Simulation summary

At the rev-vdW-DF2 level, β-SnSe (Cmcm) (+1.5% biaxial strain in the (010) plane) shows a lattice parameter a of 4.325 angstrom, a lattice parameter b of 11.74 angstrom, a lattice constant c of 4.343 angstrom, a mass density of 5.954 g/cm³, a mean nearest-neighbor separation of 2.730 angstrom and a shortest Sn–neighbor distance in the first coordination shell of 2.730 angstrom. Measurements on unstrained SnSe (Pnma) find a density of 6.179 g/cm³ (273 K).
According to r²SCAN, Al2 Ba3 Si2 (Immm) has a lattice parameter a of 4.309 angstrom, a lattice parameter b of 5.141 angstrom, a lattice constant c of 19.95 angstrom, a mass density of 3.923 g/cm³, a mean nearest-neighbor separation of 2.971 angstrom and a shortest Ba–neighbor distance in the first coordination shell of 3.507 angstrom. Measurements on it find a = 4.204, b = 5.081, c = 19.57 Å (diffraction, on the paper's own axes).
At the PBE level, Al3 Ru2 Ti3 (Pmm2) shows a lattice parameter a of 3.176 angstrom, a lattice parameter b of 4.344 angstrom, a lattice constant c of 8.730 angstrom, a mass density of 5.882 g/cm³, a mean nearest-neighbor separation of 2.624 angstrom and a shortest Al–neighbor distance in the first coordination shell of 2.549 angstrom.
At the PBE level, Fe1 Sn2 W1 (P2₁) (+1.6% (010) biaxial strain) shows a lattice parameter a of 5.416 angstrom, a lattice parameter b of 5.053 angstrom, a lattice constant c of 5.422 angstrom, a mass density of 10.70 g/cm³, a mean nearest-neighbor separation of 2.672 angstrom and a shortest W–neighbor distance in the first coordination shell of 2.773 angstrom.
According to r²SCAN, HfTaMoC3 (P-3m1) (at 20 GPa) has a lattice parameter a of 3.117 angstrom, a lattice constant c of 15.19 angstrom, a mass density of 12.76 g/cm³, a mean nearest-neighbor separation of 2.183 angstrom, a shortest C–neighbor distance in the first coordination shell of 2.140 angstrom and a distance from C to its farthest first-shell neighbor of 2.262 angstrom.
At the PBE level, C3 N3 Nb5 Ti1 (Cm) (-0.8% (010) biaxial strain) shows a lattice parameter a of 13.54 angstrom, a lattice parameter b of 3.148 angstrom, a lattice constant c of 6.241 angstrom, a mass density of 7.573 g/cm³, a mean nearest-neighbor separation of 2.167 angstrom and a shortest Nb–neighbor distance in the first coordination shell of 2.118 angstrom.
According to PBEsol, rocksalt yttrium antimonide (Fm3̄m) (pressure: 4.5 GPa) has a lattice parameter a of 5.995 angstrom, a mass density of 6.495 g/cm³, a mean nearest-neighbor separation of 2.997 angstrom, a shortest Y–neighbor distance in the first coordination shell of 2.997 angstrom, a distance from Y to its farthest first-shell neighbor of 2.997 angstrom and a volume strain εV of -5.933 %. Experiment gives YSb (NaCl type, Fm-3m) at ambient pressure a = 6.165 Å. Experiment gives YSb (cubic, Fm-3m) at ambient pressure a density of 5.97 g/cm³.
According to PBEsol, Cd4 Hg1 Se2 Te3 (Imm2) (+0.5% (100) biaxial strain) has a lattice parameter a of 4.482 angstrom, a lattice parameter b of 4.527 angstrom, a lattice constant c of 31.51 angstrom, a mass density of 6.187 g/cm³, a mean nearest-neighbor separation of 2.736 angstrom and a shortest Hg–neighbor distance in the first coordination shell of 2.809 angstrom.
According to PBEsol, potassium hexafluorobismuthate (P4₂/mcm) has a lattice parameter a of 5.406 angstrom, a lattice constant c of 9.767 angstrom, a mass density of 4.213 g/cm³ and a mean nearest-neighbor separation of 2.090 angstrom.
According to PBEsol, Li3Ag3Sn2 (Pmm2) (+2% biaxial strain in the (001) plane) has a lattice parameter a of 4.790 angstrom, a lattice parameter b of 6.087 angstrom, a lattice constant c of 4.872 angstrom, a mass density of 6.803 g/cm³, a mean nearest-neighbor separation of 2.821 angstrom and a shortest Li–neighbor distance in the first coordination shell of 2.797 angstrom.
At the PBE level, Bi1 Mn3 O8 (R3̄m) shows a lattice parameter a of 5.718 angstrom, a lattice constant c of 16.61 angstrom, a mass density of 5.315 g/cm³ and a mean nearest-neighbor separation of 1.946 angstrom.
According to PBE+D3(BJ), Pt1 Te4 V1 (P2/m) (uniaxial [001] strain of +1.5%) has a lattice parameter a of 5.619 angstrom, a lattice parameter b of 3.807 angstrom, a lattice constant c of 6.951 angstrom, a mass density of 8.451 g/cm³, a mean nearest-neighbor separation of 2.696 angstrom and a shortest Te–neighbor distance in the first coordination shell of 2.679 angstrom.
According to PBE, SrFe2ZrO6 (R32) has a lattice parameter a of 5.511 angstrom, a lattice constant c of 13.42 angstrom, a mass density of 5.455 g/cm³ and a mean nearest-neighbor separation of 2.019 angstrom.
According to PBE, a 2D form of copper(II) bromide (remark: doubtful) has a lattice parameter a of 3.501 angstrom and a lattice parameter b of 8.106 angstrom.
According to rev-vdW-DF2, Bi1 Ge1 Sb3 Te7 (P3m1) (-3.6% (0001) biaxial strain) has a lattice parameter a of 4.171 angstrom, a lattice constant c of 24.73 angstrom, a mass density of 6.864 g/cm³, a mean nearest-neighbor separation of 3.006 angstrom, a shortest Sb–neighbor distance in the first coordination shell of 2.989 angstrom and a distance from Sb to its farthest first-shell neighbor of 3.171 angstrom.
At the r²SCAN level, Hf3 N4 Ti1 (Pm3̄m) (-1% (111) biaxial strain) shows a lattice parameter a of 4.442 angstrom, a mass density of 12.11 g/cm³, a mean nearest-neighbor separation of 2.221 angstrom, a shortest Hf–neighbor distance in the first coordination shell of 2.221 angstrom, a distance from Hf to its farthest first-shell neighbor of 2.221 angstrom and an out-of-plane strain normal to (111) of 0.844 %.
At the r²SCAN level, N2 Na1 Nb1 (R3̄m) shows a lattice parameter a of 3.125 angstrom, a lattice constant c of 16.85 angstrom, a mass density of 5.031 g/cm³, a mean nearest-neighbor separation of 2.204 angstrom, a shortest N–neighbor distance in the first coordination shell of 2.109 angstrom and a distance from N to its farthest first-shell neighbor of 2.109 angstrom. Measurements on it find a = 3.144, c = 16.942 Å (single crystal, single-crystal diffraction).
According to PBE, Cu1 Mn3 Zn4 (Im3̄m) has a lattice parameter a of 6.021 angstrom, a mass density of 7.455 g/cm³ and a mean nearest-neighbor separation of 2.607 angstrom.
According to PBEsol, Ba1 Gd1 Si4 (Immm) (+1% (010) biaxial strain) has a lattice parameter a of 3.949 angstrom, a lattice parameter b of 7.350 angstrom, a lattice constant c of 9.104 angstrom, a mass density of 5.115 g/cm³, a mean nearest-neighbor separation of 2.652 angstrom and a shortest Gd–neighbor distance in the first coordination shell of 3.128 angstrom.
At the PBEsol level, La1 Pt3 Zn2 (Cmmm) shows a lattice parameter a of 5.251 angstrom, a lattice parameter b of 9.356 angstrom, a lattice constant c of 4.328 angstrom, a mass density of 13.35 g/cm³, a mean nearest-neighbor separation of 2.692 angstrom and a shortest Pt–neighbor distance in the first coordination shell of 2.617 angstrom.
According to PBE+U, Mn3 Ni1 O7 Si1 (P6₃) has a lattice parameter a of 7.963 angstrom and a lattice constant c of 4.832 angstrom.
At the PBE level, BST50 (P4/mmm) (pressure: 3 GPa) shows a lattice parameter a of 5.610 angstrom, a lattice constant c of 3.960 angstrom, a mass density of 5.551 g/cm³ and a mean nearest-neighbor separation of 2.144 angstrom.
At the PBE level, B1 magnesium sulfide shows a lattice parameter a of 5.223 angstrom, a mass density of 2.628 g/cm³ and a mean nearest-neighbor separation of 2.611 angstrom. As measured, it has a = 5.19 Å (NaCl, 298 K) and a density of 2.68 g/cm³ (pycnometry).
At the PBE level, Ge1 Mo1 Si1 (I4mm) shows a lattice parameter a of 3.278 angstrom, a lattice constant c of 8.085 angstrom, a mass density of 7.518 g/cm³, a mean nearest-neighbor separation of 2.637 angstrom, a shortest Mo–neighbor distance in the first coordination shell of 2.643 angstrom and a distance from Mo to its farthest first-shell neighbor of 2.772 angstrom.